Simulation summary

We ran TM on Ga4Se3S in C2/m and found that its theoretical largest eigenvalue gap in the neighborhood of the Fermi level is 1.357 eV and its theoretical HOMO-LUMO energy gap ΔE_HL is 1.357 eV.

We ran r²SCAN+SOC on Nb_V (site 2 of 4) in V4Ta3HfC8 in Pm (1/8 substitution) and found that its electronic DOS in a window of about ±0.4 eV centered on the Fermi energy is 0.403 states/eV per atom.

When a (010) slab of Zn3SeTe2 in Cc (12.6 Å thick film) is calculated with r²SCAN+D4, the surface energy per unit area is 0.46 J m⁻².

When Pd4Se3S5 in P3m1 is calculated with HSE03, the electronic DOS in a window of about ±0.4 eV centered on the Fermi energy is 0.269 states/eV per atom.

When VZr3S8 in R-3m is calculated with rVV10, the volume per atom is 22.4 Å3/atom.

We ran r²SCAN on a (110) slab of MoLuRa2O6 in Fm-3m (8.9 Å thick film) and found that its electronic DOS in a window of about ±0.2 eV centered on the Fermi energy is 0.500 states/eV per atom.

When a (110) slab of PdPt4Ru in P4/mmm (5.8 Å thick film) is calculated with GGA-PBEsol, the electron work function is 5.51 eV.

We ran GGA-PBEsol on neutral V_Se (next to 3 In and 3 Sb) in a sheet of InSbSe3 (periodic cell with 20 atoms) and found that its valence band maximum below the vacuum level is 5.15 eV.

When a (010) slab of Al4InP2As3 in Cm (8.0 Å thick film) is calculated with r²SCAN+D3(BJ), the EA is 4.10 eV.

When a (100) slab of Al2Ir2La in P4/nmm (10.7 Å thick film) is calculated with MS-B86bl (remark: doubtful), the electronic DOS in a window of about ±0.2 eV centered on the Fermi energy is 0.604 states/eV per atom.

When a (11-20) slab of PtRb4As2 in R-3m (8.7 Å thick film) is calculated with AM05, the electronic DOS in a window of about ±0.2 eV centered on the Fermi energy is 0.938 states/eV per atom.

When Mo-site vanadium in MoInO4F in C2/m (1/4 substitution) is calculated with HSE, the theoretical largest eigenvalue gap in the neighborhood of the Fermi level is 2.967 eV, the theoretical HOMO-LUMO energy gap ΔE_HL is 2.214 eV, the total spin magnetic moment of the cell is 1 Bohr magnetons and the largest on-site spin moment is 0.759 Bohr magnetons.

We ran vdW-DF2 on Cd substituting for Zn in Cu4ZnAl in C2/m (1 in 6) (remark: doubtful) and found that its electronic DOS in a window of about ±0.4 eV centered on the Fermi energy is 0.260 states/eV per atom.

We ran HSE12s+SOC on a nanosheet of TiTe2 in P6_3mc (4L) and found that its theoretical bandgap is 0.00 eV. Experimentally, bulk TiTe2 (P-3m1) has a band gap of 0 eV (metallic, no gap).

We ran r²SCAN on a slab model of the (0001) surface of SnGa2Mn2 (about 15 Å thick, orientation given in the ordered crystal's axes, with lead in place of the outermost gallium) and found that its electronic DOS in a window of about ±0.2 eV centered on the Fermi energy is 0.694 states/eV per atom, its spin polarization around the Fermi energy is -55.78 % and its largest on-site spin moment is 3.281 Bohr magnetons.

When Si3Ge2C in Cmc2_1 is calculated with PET-MAD-S 1.6 (machine-learned potential), the shear modulus (VRH average) is 76.08 GPa, the aggregate Young's modulus Y (VRH) is 185.5 GPa, the enthalpy of mixing ΔH_mix from the P63mc end members SiC and SiGe is 195.5 meV/atom, the Poisson's ratio from the Hill-averaged bulk and shear moduli is 0.219, the calculated Vickers hardness (empirical relation) is 11.49 GPa and the speed of sound (longitudinal, polycrystalline) is 7.280 km/s.

We ran GAM on Sc6Au5Ga in C2/m and found that its electronic DOS in a window of about ±0.4 eV centered on the Fermi energy is 0.997 states/eV per atom.

When neutral S_Sn (site 2 of 2) in Sn2Hf3S3Se7 in P3m1 (supercell size: 45 atoms, reference: pure elements) is calculated with BEEF-vdW (remark: doubtful: it includes the strain energy of another functional's geometry), the formation enthalpy is 1.98 eV.

When the (110) surface of GdCuS2 in P21/c (9.3 Å film) is calculated with GGA-PBEsol, the surface energy per unit area is 0.69 J m⁻².

We ran DFT-LDA on GaAgScLa in F-43m and found that its theoretical bandgap is 0.00 eV.

When a (001) slab of AlAuTa in P4/nmm (8.7 Å thick film) is calculated with HSE12s, the theoretical bandgap is 0.00 eV.

When neutral Cu_i in hexagonal LaPO4 (periodic cell with 36 atoms) is calculated with r²SCAN, the total spin magnetic moment of the cell is 1 Bohr magnetons and the largest on-site spin moment is 0.134 Bohr magnetons.

When In_Ge in rhombohedral GeTe (1/27 substitution) is calculated with r²SCAN, the lattice constant a is 4.186 Å and the per-atom volume change ΔV/V_0 is 0.232 %.

We ran r²SCAN+rVV10 on Ti_Co in Heusler Co2FeGe (1/16 substitution) (remark: doubtful) and found that its electronic DOS in a window of about ±0.4 eV centered on the Fermi energy is 0.275 states/eV per atom, its spin polarization around the Fermi energy is 28.40 %, its total spin magnetic moment of the cell is 43 Bohr magnetons and its largest on-site spin moment is 3.143 Bohr magnetons.

We ran rMS-RPBEl on Cd_Sb in Pd4Sr2P3Sb in P-4m2 (1/4 substitution) (remark: doubtful: it includes the strain energy of another functional's geometry) and found that its substitutional energy is 0.65 eV.

When a (11-20) slab of wurtsalt ZrZnN2 (4.9 Å thick film) is calculated with HSE, the theoretical bandgap is 2.75 eV.

We ran TASK on HgCd2SSe2 in I-4m2 and found that its harmonic average of the effective mass of holes over crystal directions is 0.279 mₑ.

We ran r²SCAN on Al2Cu3Ni in C2/m and found that its volume per atom is 12.4 Å3/atom.

We ran r²SCAN on the (010) surface of HfMoN2 in Pnma (6.0 Å film) and found that its surface energy per unit area is 2.39 J m⁻².

We ran PET-OMat-S (machine-learned potential) on SnBa3Cl2 in Immm (remark: without LO-TO splitting) and found that its highest-frequency Γ mode without LO–TO splitting is 120 cm⁻¹.

When AuAgRb2Cs2P2 in C2 is calculated with GGA-PBEsol, the theoretical bandgap is 0.95 eV.

We ran DFT-LDA on a neutral Pb-on-Fe antisite (site 2 of 2) in PbFe2P4O14 in P-1 (42-atom cell) (remark: not the ground state) and found that its total spin magnetic moment of the cell is 14 Bohr magnetons and its largest on-site spin moment is 4.172 Bohr magnetons.